Computed values

Compound  Space group  Case  lab value  Method  Result
MgZn3S4  #8  -  Zn0.75Mg0.25S (alloy, P63mc): band gap = 3.95 eV (film, 300 K, optical transmission)  SCAN  theoretical minimum vertical band gap 2.951 eV
BiSbSe2  P3m1  -  -  PBE+D3(BJ)  crystallographic density D_x 7.130 g/cm^3; average nearest-neighbour interatomic distance 2.886 Å; a-axis lattice constant 4.097 Å; unit-cell edge length c 23.48 Å; average distance from the Se site to its first coordination shell 2.945 Å
YSc2InN4  #166  (10-10) plane strained biaxially by +2%  -  PET-OMAD-S+D3(BJ) (machine-learned potential)  elastic strain energy 11.29 meV/atom; half-trace of the in-plane stress tensor (compression negative) 7.356 GPa
CrPAs  C2/m  +1.5% shear strain between [010] and [001]  -  PBEsol  theoretical band gap 0.00 eV